First-principles data

1. Bi2Mo2O9 (P21/c): r2SCAN+D4 ε_s 34 [lab value: static permittivity = 38 (ceramic, at microwave frequency)]
2. α-BiB₃O₆ (C2, no. 5): B3LYP (remark: it relaxed far from the starting structure) elastic tensor component C33 124 GPa, elastic tensor component C44 8.8 GPa, elastic tensor component C66 69.0 GPa
3. α-LiIO₃, on the r2SCAN structure: r2SCAN with independent particles and G0W0's gap electronic dielectric constant 3.42 [lab value: electronic permittivity = 3.61 (in the basal plane, measured optical dielectric tensor)]
4. Heusler MnRu₂Si (Fm-3m, no. 225): GGA-PBEsol cell volume per atom 12 Å^3/atom
5. MnCu₆La₄S₁₀ (P-1, no. 2), on the r2SCAN structure: PBE0 calculated minimum direct energy gap 3.19 eV
6. A15 IrNb₃: revPBE P-wave velocity 5.59 km/s, shear sound velocity 3.01 km/s, Debye temperature T_D 382 K [lab value: Debye temperature = 409 K (polycrystal, calorimetric, low-temperature specific heat)]
7. NbKO₃ (Pm-3m, no. 221): vdW-DF3-opt2 polycrystalline shear modulus G 119 GPa, polycrystalline elastic modulus E 295 GPa, aggregate Poisson's ratio 0.237, elastic tensor component C11 409 GPa, elastic tensor component C12 75.0 GPa, elastic tensor component C13 75.0 GPa [lab value: C11 = 255 GPa (cubic, high-temperature cubic phase), C12 = 80 GPa (cubic perovskite)]
8. Ga₄Mn (Im-3m, no. 229): revTPSS (remark: in its own antiferromagnetic order) net magnetization 0.0 μ_B/atom